## CoPt2Ni9 (P4/mmm)
GGA-PBE results
density of states N(E) averaged over approximately EF ± 0.4 eV: 1.471 states/eV per atom
spin polarization near EF: -60.91 %
largest atomic spin magnetic moment: 1.851 μ_B

## wurtzite magnesia (P63mc)
GGA-PBEsol results
G_VRH: 41.01 GPa
Hill Young's modulus EH: 109.8 GPa
elastic stiffness constant C11: 195.5 GPa
elastic stiffness constant C12: 104.5 GPa
elastic stiffness constant C13: 100.2 GPa
expt.: MgO (Fm-3m): shear modulus = 130.8 GPa, Young's modulus = 310 GPa (ceramic, typical value)

## RhCo4Ni2 (R3m), +1.5% biaxial strain in the (0001) plane
PET-OMat-S (machine-learned potential) results
volume per atom: 12 Å³/atom

## MoAg (Cmmm), -3% uniaxial strain along [100]
GGA-PBEsol results
lattice parameter a: 3.252 Å
cell length b: 4.129 Å
lattice constant c: 4.699 Å
crystal density: 10.73 g/cc
average nearest-neighbor distance: 2.628 Å
shortest Ag–neighbor distance in the first coordination shell: 2.628 Å

## aluminum arsenide
GW (G0W0@PBE) results
calculated band gap: 2.1 eV
expt.: band gap = 2.2 eV (298 K)

## ordered Sc0.5In0.5N (P4/mmm)
PBE+D3(BJ)-ATM results
remark: doubtful
static relative permittivity: 63

## hcp technetium (P63/mmc), at 5 GPa
CHGNet 0.3.0 (machine-learned potential) results
volume per atom: 14 Å³/atom
expt.: Tc (P63/mmc) at ambient pressure: volume = 14.30 Å³/atom (diffraction)

## ordered HgS0.25Se0.75 (Pm)
GGA-PBEsol results
volume per atom: 28 Å³/atom

## NaMgAs (P4/nmm)
HSE results
calculated band gap: 1.8 eV

## K2MoO4 (Fd-3m)
GGA-PBEsol results
harmonic mean of the directional hole effective masses: 2.912 m0

## half-Heusler VFeSb
HSE03 results
calculated Eg (direct): 1.821 eV

## PdNiSi (P3m1), +1% uniaxial strain along [1-100]
LDA (VWN) results
density of states N(E) averaged over approximately EF ± 0.2 eV: 0.500 states/eV per atom

## Cs2AgCuO2 (C2/m)
r²SCAN results
electron band mass: 0.98 m0

## ordered HTa0.5Nb0.5O3 (R-3)
DFT-LDA results
calculated band gap: 2.0 eV

## IrPd3Si4 (P4mm)
WC results
density of states N(E) averaged over approximately EF ± 0.2 eV: 0.208 states/eV per atom

## MnFeAsCl (P3m1), at 4 GPa
GGA-PBEsol results
remark: doubtful
density of states N(E) averaged over approximately EF ± 0.2 eV: 0.511 states/eV per atom
spin polarization near EF: 8.24 %